crystal	symmetry	system	theory	remark	result	experiment
hexagonal GeSb2Te4	R-3m	sheet, 2 layers	rev-vdW-DF2	-	E_vac − E_VBM 4.74 eV	-
ordered GaTe0.5Se0.5	P3m1, #156	atomically thin sheet, N = 3 layers	DFT (r2SCAN)	-	calculated band gap 0.93 eV	GaTe0.5Se0.5 (alloy, monoclinic, C2/m): band gap 1.8 eV (nanostructure, photoluminescence)
Si2CGe(010) surface	Cm, #8	5.2 Å thick	DFT-PBEsol	-	mean distance to the closest neighbouring atom 2.011 Å; film thickness (nucleus to nucleus) 4.687 Å; shortest nearest-neighbor distance 1.806 Å	-
GaAl2N3	P2, #3	C-for-N substitution (C_{N}) (next to 2 Al and 2 Ga), on 1 of 12 sublattice sites	r2SCAN+D4	-	calculated widest DOS gap near the Fermi level EF 3.039 eV; calculated gap between the highest occupied and lowest unoccupied levels 0.000 eV	GaAl2N3 (alloy, P63mc): band gap 4.87 eV (film, optical transmittance and reflectance)
MgSnO3 (magnesium metastannate)	R32, #155	-	DFT-PBE	-	atomic volume 11.7 Å³ per atom	-
CrFeO3	R-3, #148	-	DFT (r2SCAN)	-	largest local spin magnetic moment μ_spin 3.767 Bohr magnetons	-
TiSiO4	Cmmm	-	revPBE	doubtful: it includes the strain energy of another functional's geometry	ΔHf -2.52 eV/atom	-
Ag	Fm-3m	neutral Ag vacancy, 27-atom cell	DFT (r2SCAN)	doubtful	density of states N(E) averaged over approximately EF ± 0.4 eV 0.255 states/eV per atom	-